Computed values

Task: estimate the rev-vdW-DF2 result for Sb2S2Se (R-3m) (external pressure of 2 GPa).
Answer: atomic volume 24.1 Å3/atom

Q: What does HSE06 hybrid DFT give for Cs2ZnCl2F3 (Cmmm)?
A: The computed E_gap is 0.00 eV.

Q: What does SOGGA give for strontium calcium gold antimonide (SrCa3Au2Sb2) (P-4m2)?
A: The ΔE_f is -0.85 eV per atom.

Q: What does DFT-LDA give for tin telluride (Pnma) (-2% (100) biaxial strain)?
A: The mean density of states in a window of roughly ±0.2 eV centred on E_F is 0.055 states/eV per atom.

Task: estimate the DFT (PBEsol) result for cobalt nickel germanide (Co2NiGe2) (R3m) (uniaxial [11-20] strain of +1.6%).
Answer: lowest optical phonon frequency at Γ (imaginary shown as negative) 134.6 cm⁻¹

Q: What does DFT (PBEsol) give for Mg2HgZnS4 (I-42m)?
A: The average electronic part of the relative permittivity is 5.703, the n_∞ (orientational average) is 2.388 and the Δn (n_e − n_o) is -0.091.

Q: What does r2SCAN meta-GGA give for intermetallic Ta3Tl (P4/mmm)?
A: The mean density of states in a window of roughly ±0.2 eV centred on E_F is 0.493 states/eV per atom and the ⟨v_F⟩ is 4.194 10⁵ m/s.

Q: What does PBEsol+DMFT give for Ag2Ni2AsP (P4mm)?
A: The largest paramagnetic-state d-shell local moment at long times is 0.077 Bohr magnetons, the maximum equal-time d-shell moment is 1.000 Bohr magnetons and the QP mass enhancement is 1.210.

Task: estimate the DFT (PBEsol) result for HfTi2InC (P4/mmm).
Answer: atomic volume 15.9 Å3/atom

Task: estimate the DFT (PBEsol) result for magnesium tungsten sulfide (MgWS4) (P2/c) (-4.5% (100) biaxial strain).
Answer: atomic volume 19.3 Å3/atom

Q: What does DFT (PBEsol) give for Ga7P2As5 (R3m)?
A: The K_0 is 73 GPa.

Q: What does r2SCAN meta-GGA give for V2MoO8 (Cmm2) (remark: without LO-TO splitting)?
A: The highest-frequency Γ mode without LO–TO splitting is 1007 cm⁻¹.

Task: estimate the r2SCAN meta-GGA result for intermetallic Ti4GaSn (P-6m2) (-1.5% (11-20) biaxial strain).
Answer: mean density of states in a window of roughly ±0.2 eV centred on E_F 0.905 states/eV per atom, energy relative to the unstrained structure 5.937 meV/atom and average in-plane stress (tensile positive) -3.816 GPa

Q: What does DFT (PBEsol) give for zirconium gallium germanide (ZrGa2Ge) (P4/mmm)?
A: The ρλ figure of merit for basal-plane transport is 8.290 10⁻¹⁶ Ω m², the Voigt-Reuss-Hill Poisson ratio ν_VRH is 0.348, the polycrystalline longitudinal sound velocity is 4.551 km s⁻¹, the S-wave velocity of the polycrystalline material is 2.198 km s⁻¹ and the elastic-constant Debye temperature T_D is 285.4 K.

Q: What does PET-OMAD-S (machine-learned potential) give for hafnium tin oxide (HfSn3O8) (Pmmm)?
A: The lowest optical phonon frequency at Γ (imaginary shown as negative) is 49.15 cm⁻¹.

Task: estimate the HSE06 hybrid DFT result for gold(III) oxide (Fdd2).
Answer: computed minimum direct energy gap 2.890 eV

Q: What does r²SCAN-L give for scandium cadmium oxide (Sc2CdO4) (R3m)?
A: The atomic volume is 13.4 Å3/atom.

Task: estimate the r²SCAN+D3(BJ) result for barium calcium bismuth oxide (Ba3Ca2Bi2O2) (P-4m2).
Answer: conduction-band effective mass 0.24 m_0

Q: What does DFT (PBEsol) give for rhombohedral barium titanate?
A: The lowest optical phonon frequency at Γ (imaginary shown as negative) is 163.4 cm⁻¹, the mean κ_lat (T = 300 K) is 6.123 W m⁻¹ K⁻¹, the κ_ph(300 K) perpendicular to the c axis is 6.181 W m⁻¹ K⁻¹, the lattice contribution to the c-axis thermal conductivity at 300 K is 6.008 W m⁻¹ K⁻¹ and the average κ_L at 300 K (isotopically pure) is 6.147 W m⁻¹ K⁻¹.
In experiments on BaTiO3 (P4mm), the thermal conductivity is 3 W/(m K) (ceramic), the thermal conductivity is 5.5 W/(m K) (in the basal plane, 300 K, steady state) and the thermal conductivity is 4 W/(m K) (along c, 300 K, steady state).

Q: What does SevenNet-0 (machine-learned potential) give for lead tin selenide (PbSnSe2) (R3m) (remark: without LO-TO splitting)?
A: The highest-frequency Γ mode without LO–TO splitting is 143 cm⁻¹.

Q: What does DFT-LDA give for Li2BiSbTe4 (P2/m) (remark: doubtful: it includes the strain energy of another functional's geometry)?
A: The ΔE_f is -0.47 eV per atom.

Task: estimate the SCAN+rVV10 result for Sn2SeS3 (R-3m) (-2.4% (0001) biaxial strain).
Answer: atomic volume 23.2 Å3/atom

Q: What does TASK give for In7AlSb8 (F-43m)?
A: The computed E_gap is 0.66 eV.

Q: What does r²SCAN+SOC give for gold strontium arsenide (Au4SrAs2) (R-3m)?
A: The atomic volume is 20.9 Å3/atom.

Q: What does r2SCAN meta-GGA give for calcium mercury zinc telluride (CaHgZn2Te4) (I-4)?
A: The ΔE_f is -0.70 eV per atom.

Q: What does DFT (PBEsol) give for barium iridium hydride (Ba2IrH5) (I4mm) (remark: without LO-TO splitting)?
A: The highest-frequency Γ mode without LO–TO splitting is 1918 cm⁻¹.

Q: What does r²SCAN+D3(BJ) give for HfSeTe (P3m1) (uniaxial [11-20] strain of +2.4%) (remark: without LO-TO splitting)?
A: The highest-frequency Γ mode without LO–TO splitting is 209 cm⁻¹.

Task: estimate the DFT (PBEsol) result for InGaB3P5 (Cm).
Answer: ΔE_f -0.14 eV per atom

Task: estimate the MACE-MPA-0 (machine-learned potential) result for Hg4SSe2Te (Pmm2).
Answer: K_0 40 GPa

Task: estimate the HSE06 hybrid DFT result for BeCd3S2Te2 (R3m).
Answer: computed E_gap 1.01 eV

Q: What does HSE06 hybrid DFT give for strontium lanthanum tin oxide (SrLa2SnO6) (R-3) (uniaxial [11-20] strain of -3%)?
A: The computed E_gap is 5.40 eV.

Task: estimate the optB88-vdW result for intermetallic HfTi2In (P4/mmm).
Answer: ΔE_f -0.10 eV per atom